DFT results

Q: What does PBEsol give for LaLuGa2O6 (I-42m, tetragonal)?
A: The mean atomic volume is 11.1 A^3/atom.

Task: estimate the PET-OMat-S (machine-learned potential) result for CuAuO2 (R-3m, rhombohedral) (at 4 GPa).
Answer: mean atomic volume 11.8 A^3/atom

Q: What does PBEsol give for TaNbS5 (I4mm, tetragonal) (at 1 GPa)?
A: The mean atomic volume is 33.0 A^3/atom.

Task: estimate the MACE-MPA-0+D3(BJ) (machine-learned potential) result for Ga2SeS (P3m1, trigonal).
Answer: mean atomic volume 23.5 A^3/atom

Task: estimate the r2SCAN+rVV10 result for Mo2SSeTe2 (P3m1) (+2% biaxial strain in the (0001) plane).
Answer: mean atomic volume 23.0 A^3/atom

Task: estimate the PET-OMat-S+D3(BJ) (machine-learned potential) result for elpasolite Cs2LiYCl6 (at 3 GPa).
Answer: mean atomic volume 25.7 A^3/atom
Experimentally, Cs2LiYCl6 (Fm-3m) at ambient pressure has a volume of 28.82 Å³/atom (diffraction).

Q: What does GFN1-xTB (tight binding) give for GeSi3C3Sn (P3m1, trigonal) (ε_[1-100] = -1%, uniaxial)?
A: The mean atomic volume is 14.2 A^3/atom.

Task: estimate the LDA result for Ge2SbGaTe5 (P3m1).
Answer: mean atomic volume 26.4 A^3/atom

Task: estimate the EAM (force field) result for L12 Ni3Fe (Pm-3m) (+2.4% biaxial strain in the (001) plane).
Answer: mean atomic volume 11.2 A^3/atom
Experimentally, unstrained Ni3Fe (Pm-3m) has a volume of 11.14 Å³/atom (diffraction).

Task: estimate the PBEsol result for InGa3Sb4 (P-4m2) (P-4m2 order).
Answer: mean atomic volume 30.0 A^3/atom

Q: What does PET-OMat-S (machine-learned potential) give for MnFe2Ni9 (Cmmm) (-0.5% biaxial strain in the (001) plane)?
A: The mean atomic volume is 11.1 A^3/atom.

Task: estimate the r2SCAN result for Mg8SnSiGe2 (I4/mmm, tetragonal).
Answer: mean atomic volume 22.5 A^3/atom